DFT results

When KGdO2 (space group R-3m) is calculated with r²SCAN, the cell volume per atom is 16.6 Å^3/atom.
We ran r²SCAN on Mg2NiIr5B2 (space group P4/mbm) and found that its E_f is -0.43 eV/atom.
We ran r²SCAN on YSnTe3 (space group R3m) and found that its E_f is -0.89 eV/atom.
When PbMg8Hf7F48(100) surface (space group Fm-3m) is calculated with r²SCAN (remark: may be polar), the surface energy γ is 0.62 J/m².
We ran the study of doping limits (r²SCAN, against HSE06's band edges) on ZnAl2SnP4 (space group I-42m) and found that its E_F − E_V at the p-type doping limit is 0.53 eV, its n-type doping limit below the conduction band minimum is 0.49 eV and its lower of the n-type and p-type doping limits is 0.49 eV.
When lead orthogermanate (space group P42/mbc) is calculated with r²SCAN, the cell volume per atom is 15.6 Å^3/atom.
We ran r²SCAN on LiLu2CuSe4(110) surface (space group P21/c) and found that its surface energy γ is 0.54 J/m².
When Cs2Hf2O5(001) surface (space group C2/m) is calculated with r²SCAN+rVV10, the surface energy γ is 0.44 J/m².
We ran r²SCAN+rVV10 on Ni12In6TaTe12(010) surface (space group P21) (without spin polarization) and found that its surface energy γ is 0.41 J/m².
When K2NaCuGeSi3 (space group Pmn21) is calculated with r²SCAN, the mass per unit volume is 2.49 g cm⁻³, the energy above the convex hull of competing phases is 44 meV per atom and the cohesion energy is 3.18 eV/atom.
We ran r²SCAN+rVV10 on Mg2ZnTe3 (space group Pnnm) and found that its E_f is -0.83 eV/atom.
We ran r²SCAN on Ag7Au11In2 (space group R-3m) and found that its E_f is -0.07 eV/atom.
We ran r²SCAN on MnScN (space group P4/mmm) (remark: the magnetic order is undecided) and found that its magnetic moment is 0.22 Bohr magnetons per atom.
When In2CrTe4 (space group P-3m1) is calculated with r²SCAN+rVV10, the energy per unit area required to peel a layer from the bulk is 16.2 meV/Å².
When SnSe2 (space group Pca21) is calculated with r²SCAN+rVV10, the mass per unit volume is 5.02 g cm⁻³, the energy above the convex hull of competing phases is 75 meV per atom and the cohesion energy is 3.33 eV/atom. When SnSe2 (P-3m1) is measured, the cohesive energy is 3.03 eV per atom (heats of formation). When SnSe2 (trigonal, P-3m1) is measured, the density is 6.01 g/cm³.
We ran r²SCAN on platinum silicide (space group I4/mcm) and found that its cell volume per atom is 19.6 Å^3/atom. In experiments on PtSi (Pnma), the volume is 14.79 Å³/atom (diffraction).
We ran r²SCAN on Zr4Si5Se (space group Cmcm) and found that its modulus of rigidity (G) is 92 GPa and its modulus of elasticity in tension is 223 GPa.
When TlBiMoO5 (space group P-1) is calculated with r²SCAN, the mass per unit volume is 6.62 g cm⁻³, the energy above the convex hull of competing phases is 91 meV per atom and the cohesion energy is 4.65 eV/atom.
When In2TiTe4 (space group I-4) is calculated with r²SCAN+rVV10, the cell volume per atom is 35.2 Å^3/atom.
We ran RPBE on orthorhombic molybdenum nickel boride(211) surface (remark: on (211), next to B, Mo and Ni) and found that its RPBE energy barrier for dissociative chemisorption of N2(g) is 0.79 eV, its RPBE energy barrier for N2 dissociation from the molecularly adsorbed state is 1.25 eV, its N2 dissociation TS energy (RPBE) is 0.79 eV and its RPBE dissociative adsorption energy of N2 (adjacent fragments) is -1.25 eV.
When CsTa14Si14N35 (space group P3) is calculated with r²SCAN, the E_f is -1.18 eV/atom.
When Na2Ta3Ru8In2Sn5 (space group P4/mmm) is calculated with r²SCAN+rVV10, the ⟨γ⟩_Wulff is 1.05 J/m², the percentage area of the main crystallographic form in the equilibrium habit is 59 %, the Wulff shape flatness is 2.97, the elongation ratio of the Wulff shape is 1, the sphericity of the equilibrium crystal shape is 0.75 and the formation energy of a 5-nanometer particle is -0.148 eV/atom.
When AlF3 (space group Cmmm) is calculated with r²SCAN (remark: with most of the surface rearranged), the ⟨γ⟩_Wulff is 0.63 J/m², the percentage area of the main crystallographic form in the equilibrium habit is 44 %, the Wulff shape flatness is 1.33, the elongation ratio of the Wulff shape is 1.39, the sphericity of the equilibrium crystal shape is 0.86 and the formation energy of a 5-nanometer particle is -3.763 eV/atom.
When Ti3TaOs5Ge(102) surface (space group P21/m) is calculated with r²SCAN, the surface energy γ is 2.75 J/m².
When CaNd2Os3Si9 (space group Cmmm) is calculated with r²SCAN, the E_f is -0.47 eV/atom.
When Mo2Si2Te7 (space group P312) is calculated with r²SCAN+D4, the cell volume per atom is 31.1 Å^3/atom.
When La2CuNbO6 (space group P21/c) is calculated with r²SCAN, the bulk elastic modulus is 97 GPa.
When TlPbCdBr5 (space group P21/c) is calculated with r²SCAN+rVV10, the magnetic moment is 0.00 Bohr magnetons per atom.
When a H_i center in NiW5Mo2S14 (space group P1) is calculated with r²SCAN+rVV10, against HSE06's band edges, the donor depth below E_c is 0.71 eV, the energy of the defect's acceptor level (E_VBM = 0) is 1.00 eV, the energy separation between the deepest defect level and the nearest band edge is 0.43 eV and the formation energy of H_i⁺ at the VBM is 1.55 eV.
When the (112) surface of BeMoO4 (space group I-4) is calculated with r²SCAN+rVV10, the surface energy γ is 0.46 J/m².
We ran r²SCAN on Er5TlGa2 (space group I4/mcm) and found that its mass per unit volume is 9.57 g cm⁻³, its energy above the convex hull of competing phases is -19 meV per atom and its total density of states (TDOS) at E_F is 0.64 per eV per atom.
When TlScS2 (space group P63/mmc) is calculated with r²SCAN, the E_f is -1.60 eV/atom.